Computed values

Compound & Space group & System & Method & Remark & Result & experimental value \\
\hline
MgHgZn3S5 & R3m & - & DFT-PBE & - & effective mass of electrons 0.15 m_0 & - \\
rock-salt CaSe & Fm-3m & - & HSE06@PBE & - & theoretical smallest direct gap 4.146 eV & smallest direct gap 4.9 eV (NaCl type, single crystal, 2 K, direct gap at X point) \\
rhombohedral bismuth antimonide & #160 & +1.5% biaxial strain in the (11-20) plane & DFT-PBEsol & - & perpendicular strain ε⊥ along the (11-20) normal -1.020 % & - \\
LiLa4CuO8 & Cmmm & +0.8% uniaxial strain along [100] & DFT (LDA) & - & volume 12.5 Å^3/atom & unstrained LiLa4CuO8 (Cmmm): volume 12.96 Å³/atom (diffraction) \\
tetragonal ordered Ge0.2Si0.8C & #82 & on the lattice of SnSi4C5 & DFT-PBEsol & without LO-TO splitting & highest Γ-point phonon frequency 786 cm-1 & - \\
cubic HfFe2 & #227 & no spin & DFT-PBEsol & - & electronic DOS in a window of about ±0.2 eV centered on the Fermi energy 1.653 states/eV per atom; energy relative to the ferromagnetically initialized state 109.7 meV per Fe atom & - \\
monoclinic SrSnO2 & #11 & +2.25% shear strain between [001] and [010] & PW91 & - & theoretical smallest direct gap 1.983 eV & - \\
monoclinic ordered PtSi0.25Ge0.75 & #6 & - & DFT-PBEsol & - & electronic DOS in a window of about ±0.2 eV centered on the Fermi energy 0.248 states/eV per atom & - \\